Calculated properties

We ran MACE-MPA-0 (machine-learned potential) on tetragonal CdIn2SiO6 (P4/mmm, No. 123) (P = 4 GPa) and found that its average volume per atom is 12 Å³/atom.
We ran r2SCAN+rVV10 on trigonal WMo3SeTe7 (P3m1, No. 156) (ε_biax = -1.5% in the (0001) plane) and found that its average volume per atom is 24 Å³/atom.
We ran PBEsol on trigonal Se (P3121, No. 152) (P = 4 GPa) and found that its average volume per atom is 22 Å³/atom. When Se (P21/c) at ambient pressure is measured, the volume is 28.47 Å³/atom (173 K, diffraction).
We ran PET-OMat-S (machine-learned potential) on rhombohedral Li2Cr3SO8 (R-3m, No. 166) and found that its average volume per atom is 10 Å³/atom.